Computed values

PBEsol gives cuprous chromite [C2/m] (+1% (001) biaxial strain, out-of-plane dimension fixed) an electron band mass of 0.87 mₑ.
PBE+D3+SOC gives KSrBr$_{3}$ [P4/mbm] an electron band mass of 0.37 mₑ.
r²SCAN gives Y3Al2BN6 [P3m1] (on the lattice of In3Al2BN6) an electron band mass of 0.31 mₑ.
LDA predicts that Sc$_{6}$InN$_{7}$ [Immm] (3 GPa) (remark: doubtful: the gap is so narrow that the bands may be inverted) has an electron band mass of 0.23 mₑ.
PBEsol gives GeSi3O8 [C2/m] an electron band mass of 0.44 mₑ.
PBEsol gives SnSiO4 [P21/c] (+1% uniaxial strain along [100]) an electron band mass of 0.28 mₑ.
r²SCAN gives MgZn3O4 [Pmm2] an electron band mass of 0.25 mₑ.
PBE predicts that Pb$_{2}$GaNbO$_{6}$ [P4/mmm] ((100) plane strained biaxially by +0.5%) has an electron band mass of 0.41 mₑ.
rev-vdW-DF2 predicts that h-boron nitride [P6$_{3}$/mmc] (ε_[1$\bar{1}$00] = +0.8%, uniaxial) has an electron band mass of 0.52 mₑ.
LDA gives Pb$_{3}$HfZr$_{2}$O$_{9}$ [P3m1] an electron band mass of 0.35 mₑ.
PBE gives B4AlSbAs4 [Cm] (+1.5% shear strain between [010] and [001]) (remark: doubtful) an electron band mass of 0.45 mₑ.
GLLB-SC predicts that a nanosheet of PbHgSe$_{2}$ (under an in-plane biaxial strain of -0.75%) has an electron band mass of 0.09 mₑ.
PBE+D3(BJ) predicts that ordered In$_{0.5}$Ga$_{0.5}$S$_{0.25}$Se$_{0.75}$ [P3m1] has an electron band mass of 0.10 mₑ.
PBEsol gives YGaAl$_{2}$N$_{4}$ [P$\bar{4}$2m] (+5.4% shear, axes [110] and [001]) an electron band mass of 0.24 mₑ.
PBE gives tantalum pentoxide [Pmm2] (+2.25% shear, axes [001] and [100]) an electron band mass of 0.58 mₑ.
PBEsol gives K$_{2}$PdC$_{2}$ [P$\bar{3}$m1] ((10$\bar{1}$0) plane strained biaxially by -1.5%) (remark: doubtful) an electron band mass of 0.34 mₑ.
PBEsol predicts that silver chromite [C2/m] (using the NaCrO$_{2}$ cell parameters) has an electron band mass of 0.43 mₑ.
LDA gives ordered SrBr$_{1.5}$I$_{0.5}$ [P$\bar{6}$m2] ((10$\bar{1}$0) plane strained biaxially by +0.75%) an electron band mass of 0.40 mₑ.
LDA gives ordered Sn$_{0.5}$Ge$_{0.5}$Se [Pmc2$_{1}$] (+1% (001) biaxial strain, out-of-plane dimension fixed) (remark: doubtful) an electron band mass of 0.27 mₑ.
PW91 gives Hf2ZrTiO8 [P-42m] (remark: doubtful) an electron band mass of 1.97 mₑ.
SCAN predicts that magnesium chloride [P4$_{2}$/mnm] ((001) plane strained biaxially by -2%) has an electron band mass of 0.38 mₑ.
r²SCAN gives Ca$_{2}$OF$_{2}$ [Cmmm] an electron band mass of 0.63 mₑ.
PBE gives ScLuAl$_{2}$O$_{6}$ [I$\bar{4}$2m] an electron band mass of 1.33 mₑ.
PBEsol predicts that Cd3HgZn2Te6 [P3m1] (at 4.5 GPa) has an electron band mass of 0.05 mₑ.
Experiment gives SrTiO3 (Pm-3m) an electron mass of 1.8 mₑ (roughly, a density-of-states mass, at light doping, below 9 K, from the electronic specific heat, on Nb-doped single crystals). PBE gives strontium titanate [P6$_{3}$/mmc] ((0001) plane strained biaxially by +2.4%) an electron band mass of 0.63 mₑ.
PBE+D3(BJ) predicts that MgSnO2 [Imma] (-3.6% uniaxial strain along [010]) has an electron band mass of 0.32 mₑ.
r²SCAN gives ordered Ge$_{0.1875}$Si$_{0.8125}$ [Cm] (remark: doubtful) an electron band mass of 0.29 mₑ.
rev-vdW-DF2 predicts that PbZnS$_{2}$ [Cm] (remark: doubtful) has an electron band mass of 0.46 mₑ.
PBE gives Ba$_{3}$B$_{2}$As$_{4}$ [P2$_{1}$2$_{1}$2$_{1}$] (+2% (010) biaxial strain, out-of-plane dimension fixed) (remark: doubtful) an electron band mass of 0.81 mₑ.
LAK gives ordered GeS$_{0.25}$Se$_{0.5}$Te$_{0.25}$ [Pm] an electron band mass of 0.25 mₑ.
PBEsol+D3(BJ) gives Ga5Al3Se8 [P3m1] (-2% biaxial strain in the (0001) plane) an electron band mass of 0.54 mₑ.
PBE gives SbFeO3 [R3m] (+0.75% uniaxial strain along [0001]) an electron band mass of 3.24 mₑ.